First-principles data

Ag₅CdAl₂ [Pmm2]
functional: PET-OMAD-S (machine-learned potential)
minimum optical phonon frequency ω_min at the Γ point (imaginary modes negative): 57.87 1/cm

Ge₁₁Si [Cm], (010) biaxial strain, ε = +1%
functional: DFT (PBEsol)
longest center-to-vertex distance in the Si coordination polyhedron: 2.436 Å
ε_⊥ (normal to the (010) plane): -0.430 %

magnesium metagermanate ilmenite
functional: PBE0@PBE
theoretical minimum vertical band gap: 6.568 eV
measured: MgGeO3 (Pbca): optical gap = 5.68 eV (polycrystal, 295 K, diffuse reflectance)

cubic Laves phase HfV₂, (001) biaxial strain, ε = +2%
functional: DFT (PBEsol)
electronic density of states near the Fermi level (within about 0.2 eV): 2.067 states/eV per atom
E_strain: 1.362 meV/atom
average in-plane stress (tensile positive): 1.105 GPa

WZrS₂Te₂ [P-6m2]
functional: optB88-vdW
electronic density of states near the Fermi level (within about 0.2 eV): 0.609 states/eV per atom

Mg₂Co₃Cu₃C₂ [P-4m2]
functional: PET-OMat-S (machine-learned potential)
average volume per atom: 11.4 Å3/atom

LaPd₂Si₂ [I4/mmm]
functional: DFT (PBEsol)
electronic density of states near the Fermi level (within about 0.2 eV): 0.520 states/eV per atom

ordered InTe₀.₂₅S₀.₇₅, atomically thin sheet, +2% equibiaxial in-plane strain
functional: HSEsol
theoretical band-gap energy: 2.39 eV

LuScTa₂O₈ [C2]
functional: DFT (PBE)
enthalpy of formation: -3.16 eV/atom

Co₂PtNiSi₄ [Pm], pressure: 6 GPa
functional: GFN1-xTB (tight binding)
remark: doubtful: it relaxed to a cell whose proportions differ from the given one's by over 8%
average volume per atom: 12.9 Å3/atom

NaNiGeO₄ [P2₁2₁2₁]
functional: r2SCAN meta-GGA
magnetization M: 0.00 μB per atom

hcp Cu [P63/mmc], +1.5% biaxial strain in the (10-10) plane
functional: DFT (PBEsol)
c-axis lattice parameter: 4.183 Å
density: 9.148 g/cm^3
mean nearest-neighbour distance: 2.505 Å
d_min(Cu–first shell): 2.505 Å
longest center-to-vertex distance in the Cu coordination polyhedron: 2.561 Å
ε_⊥ (normal to the (10-10) plane): -1.467 %
measured: unstrained Cu (ccp, Fm-3m): density = 8.94 g/cm³ (293 K)

ordered PtNiGe₀.₅Si₁.₅ [Pm], (100) biaxial strain, ε = +0.8%
functional: DFT (PBE)
average volume per atom: 14.3 Å3/atom

ordered ZnSe₀.₅Te₀.₅ [P3m1], shear strain of +3% between the [11-20] and [1-100] directions
functional: DFT-LDA
remark: doubtful: it includes the strain energy of another functional's geometry
E_strain: 1.717 meV/atom

ordered Ba₀.₅Ca₀.₅TiO₃ [P4/mmm], +2.4% biaxial strain parallel to (110), zero out-of-plane strain
functional: DFT-LDA
mean nearest-neighbour distance: 2.109 Å
d_min(Ba–first shell): 2.743 Å
longest center-to-vertex distance in the Ba coordination polyhedron: 2.869 Å

hafnium ditelluride [P-3m1]
functional: optB88-vdW
average volume per atom: 30.7 Å3/atom

NbTaN2 [P-6m2], P-6m2 order with 62% unlike pairs
functional: DFT (PBEsol)
enthalpy of formation: -1.37 eV/atom

Ti₂CrN₃ [P-3m1]
functional: WC
magnetization M: 0.39 μB per atom

Ru₃Co [R-3m]
functional: DFT (PBEsol)
remark: doubtful
magnetization M: 0.30 μB per atom

InTe, sheet
functional: DFT-LDA
average in-plane Young's modulus Y_2D: 46.72 N/m

GaAlNSb [P3m1]
functional: DFT (PBE)
remark: doubtful
electronic density of states near the Fermi level (within about 0.4 eV): 0.280 states/eV per atom

Pt₂AuAg [P2/m], shear strain of +1.8% between the [010] and [001] directions
functional: DFT-LDA
remark: doubtful
average Fermi velocity: 6.452 10⁵ m/s

ordered GeS₀.₇₅Se₀.₂₅ [R-3m]
functional: PET-OMAD-S (machine-learned potential)
enthalpy of formation: -0.27 eV/atom

GaAl₂P₂As [Cm]
functional: GFN1-xTB (tight binding)
G_H: 35.45 GPa
Young's modulus (Voigt–Reuss–Hill average): 90.55 GPa